DFT results

In the lab, RbCl (Fm-3m) shows a shear modulus of 7.75 GPa (rock salt, 298 K, Hill average of single-crystal elastic constants, ultrasonic pulse), a Young's modulus of 21 GPa (cubic, polycrystal, 293 K), a Poisson's ratio of 0.296 (rock salt, 300 K, Hill average of single-crystal elastic constants, resonance), a C11 of 36.4 GPa (295 K) and a C12 of 6.1 GPa (rock salt, single crystal). When rock-salt RbCl (Fm-3m) is calculated with DFT (PBEsol), the shear modulus (isotropic average) is 8.38 GPa, the isotropic Young's modulus is 21.5 GPa, the aggregate Poisson's ratio is 0.283, the elastic stiffness c11 is 38.8 GPa, the elastic stiffness c12 is 5.4 GPa and the elastic stiffness c13 is 5.4 GPa.